First-principles data

| Crystal | Symmetry | System | expt. | Method | Remark | Result |
|---|---|---|---|---|---|---|
| Ta3S2 (tantalum sulfide) | I4/mmm, #139 | - | Ta3S2 (Aem2): volume 18.05 Å³/atom (diffraction) | vdW-DF3-opt2 | - | volume 17.2 Å³/atom |
| gamma-CuBr | - | - | highest zone-centre phonon 135 cm⁻¹ (77 K, inelastic neutron scattering) | PBEsol+SOC | without LO-TO splitting | highest zone-center phonon frequency 144 cm-1 |
| Ti3SeS5 | R3, #146 | - | - | optPBE-vdW | - | density of states within about 0.2 eV of the Fermi level 0.155 states/eV per atom |
| CsNaHgSe2 (cesium sodium mercury selenide) | I-4m2, #119 | - | - | DFT (PBEsol) | - | mean electron effective mass 0.12 m_e |
| Al4TeSe2S | Pm, #6 | - | - | HSE06+D3(BJ) | - | highest zone-centre vibration of the computed cell 481.1 cm⁻¹ |
| tetragonal KN3 | I4/mcm | -1% uniaxial strain along [100] | - | DD-r2SCANH | - | calculated smallest direct gap 7.688 eV |
| alpha′-Ag3In | Pm-3m, #221 | shear strain of +1.12% between the [001] and [110] directions | - | DFT (PBEsol) | - | density of states within about 0.2 eV of the Fermi level 0.295 states/eV per atom; mean Fermi velocity 12.21 10⁵ m/s; energy relative to the unstrained cell -0.008 meV/atom; shear stress 0.170 GPa |
| Ca2AlBiO6 | I4/m | - | - | DFT (r2SCAN) | doubtful | hole mass (harmonic mean over directions) 1.758 m_e |
| GdCuOSe | P4/nmm, #129 | uniaxially strained by +2.25% along [100], zero transverse strain | - | hybrid DFT (HSE06) | without LO-TO splitting | highest zone-center phonon frequency 492 cm-1 |
| ScZn3GaO6 (scandium zinc gallium oxide) | R3m, #160 | - | - | DFT (PBEsol) | - | lowest optical phonon at the zone centre (negative if imaginary) 59.33 cm⁻¹; mean electronic relative permittivity 4.522; long-wavelength refractive index (mean over directions) 2.127 |
| ordered RbI0.5Cl0.5 | Amm2, #38 | - | - | DFT (PBEsol) | - | mean electronic relative permittivity 2.673; long-wavelength refractive index (mean over directions) 1.635 |
| Hf3Te2 (hafnium telluride) | I4/mmm, #139 | uniaxially strained by +4.5% along [100], zero transverse strain | - | r2SCAN+rVV10 | - | density of states within about 0.2 eV of the Fermi level 0.463 states/eV per atom; energy relative to the unstrained cell 21.17 meV/atom; uniaxial stress, positive in tension 6.066 GPa |